r2SCAN+rVV10 run on BiAsSe3 in R3m finished: volume = 26.0 Å³ per atom
r2SCAN+rVV10 run on ZnCa2Br6 in Cm finished: volume = 30.9 Å³ per atom
rev-vdW-DF2 run on ordered In0.5Ga0.5S in R3m finished: volume = 24.1 Å³ per atom
r²SCAN run on TiCuKS3 in Pnma finished: volume = 20.6 Å³ per atom
r²SCAN run on BaRb2F4 in I-42d finished: volume = 19.3 Å³ per atom
r2SCAN+rVV10 run on NaScC2N4 in P2/m finished: volume = 12.4 Å³ per atom
r²SCAN run on InAc in Pm-3m finished: volume = 34.7 Å³ per atom
r2SCAN+rVV10 run on K3HBr2 in P-3m1 finished: volume = 31.0 Å³ per atom
r²SCAN run on SeIBr2 in Imm2 finished: volume = 36.2 Å³ per atom
r²SCAN run on PbPa2C in P6_3/mmc finished: volume = 21.6 Å³ per atom
r2SCAN+rVV10 run on MgBi2Te3I2 in P-3m1 finished: volume = 35.5 Å³ per atom
rev-vdW-DF2 run on Ga2PbBr8 in C2/m finished: volume = 34.7 Å³ per atom
r2SCAN+rVV10 run on M'-lutetium orthotantalate in P2/c finished: volume = 11.7 Å³ per atom; vs experiment: volume 11.92 Å³/atom (diffraction)
r²SCAN run on Be2ScB2C in I4/mmm, no spin finished: volume = 9.4 Å³ per atom
r²SCAN run on ordered Ba0.5Sr0.5Be2N2 in P4/m finished: volume = 12.8 Å³ per atom
HSE run on AcLiSbH in P3m1 finished: volume = 20.9 Å³ per atom